AgCu4 (space group P4/nmm), (100) surface, 10.8 Å film
functional: DFT-PBEsol
density of states within about 0.2 eV of the Fermi energy: 0.336 states/eV per atom

Bi2O2Se (space group I4/mmm), Cr substitutional on Bi (Cr_Bi), 1 in every 10 substituted
functional: TASK
net spin magnetisation per cell: 3.003 μ_B
largest atomic spin magnetic moment: 3.348 μ_B

RhAgCu5Al (space group Pmm2)
functional: DFT-r2SCAN
V/N: 12.8 Å³/atom

InSTi2 (space group R3m)
functional: DFT-PBEsol
density of states within about 0.4 eV of the Fermi energy: 0.722 states/eV per atom

LaNi3Zn2 (space group P6/mmm), neutral Zn-on-La antisite, 36-atom cell, from the pure elements
functional: DFT-HSE06
remark: doubtful: it includes the strain energy of another functional's geometry
formation energy E_f: 0.33 eV

SSe7Sn3V (space group Cm), ultrathin sheet, 2 monolayers
functional: rVV10
energy of cleavage: 0.39 J/m2

Al3As3Ga5P5 (space group P1), Zn substitutional on Al (Zn_Al) (next to 1 As, 1 Ga and 2 P), 1 in every 6 substituted
functional: SevenNet-0+D3(BJ) (machine-learned potential)
ΔE_sub: 0.28 eV

Ta3NbV2C3 (space group Cm)
functional: DFT-PBEsol
density of states within about 0.4 eV of the Fermi energy: 0.445 states/eV per atom

Ti2Ir3Pt3 (space group Pmmm), neutral Ti vacancy, 32-atom cell
functional: SOGGA
density of states within about 0.4 eV of the Fermi energy: 0.582 states/eV per atom

BaCuSi (space group P-6m2), Pd substituting for Cu, 1 in 12
functional: optB88-vdW
density of states within about 0.4 eV of the Fermi energy: 0.741 states/eV per atom

RhW (space group P4/mmm), (101) slab, 6.7 Å thick film
functional: DFT-r2SCAN
specific surface energy: 2.79 J/m2

As2In4NP (space group Pmm2), Sb substitutional on P (Sb_P), 1 in every 4 substituted
functional: DFT-HSE06
theoretical HOMO-LUMO gap: 0.000 eV

CoRh2Se6 (space group C2/m), (110) slab, 14.3 Å thick film
functional: DFT-PBEsol
mean NN distance: 2.364 Å
z_max − z_min of the slab's atomic positions: 13.68 Å
minimum distance between any two atoms: 2.265 Å

Fe2KSe3 (space group Cmcm)
functional: DFT-PBEsol
theoretical electronic band gap: 0.00 eV

Sn3Sb2As (space group I4/mmm), (001) surface, 17.9 Å film
functional: DFT-PBEsol
specific surface energy: 0.33 J/m2

T′-La4Ni3O8, Co substitutional on Ni (Co_Ni) (site 2 of 2), 1 in every 6 substituted
functional: DFT-r2SCAN
a-axis length: 3.976 Å
lattice parameter c: 26.06 Å
⟨d_NN⟩ (dopant site, 4-fold coordination): 1.983 Å
atomic volume change ΔΩ/Ω_0: 0.666 %

PRuS (space group P21/c), (100) slab, 16.0 Å thick film
functional: DFT (LDA)
CBM depth below vacuum: 4.94 eV

FeMn3Si4Y2 (space group P-4m2)
functional: DFT-HSE06
density of states within about 0.4 eV of the Fermi energy: 0.292 states/eV per atom
electron spin polarization in an energy window around E_F: -28.27 %
largest atomic spin magnetic moment: 4.057 μ_B

Ni3Ti-type Pt3Zr
functional: EAM (force field)
V/N: 17.5 Å³/atom
observed: Pt3Zr (Pm-3m): volume = 15.88 Å³/atom (diffraction)

Hf5N6Y (space group C2/m), neutral Hf monovacancy (V_Hf) (site 1 of 3), 36-atom host supercell, chemical potentials taken from the elemental phases
functional: PET-OMAD-S (machine-learned potential)
formation energy E_f: 2.83 eV

Au3BiPd12 (space group P4/mmm), Ag substitutional on Pd (Ag_Pd) (site 3 of 5), 1 in every 24 substituted
functional: SCAN+rVV10
remark: doubtful: it includes the strain energy of another functional's geometry
ΔE_sub: -0.11 eV

InMgZr2 (space group P4/mmm), Sn substitutional on In (Sn_In), 1 in every 8 substituted
functional: DFT-r2SCAN
density of states within about 0.4 eV of the Fermi energy: 0.778 states/eV per atom

La4Ni3Sb8 (space group P-4m2), Bi substitutional on Sb (Bi_Sb) (site 3 of 4), 6.25% Bi substitution
functional: DFT-PBEsol
remark: doubtful
density of states within about 0.4 eV of the Fermi energy: 0.627 states/eV per atom

Cu5Pd (space group Cmmm), (100) slab, 5.5 Å thick film
functional: r2SCAN+SOC
remark: doubtful: it includes the strain energy of another functional's geometry
specific surface energy: 1.75 J/m2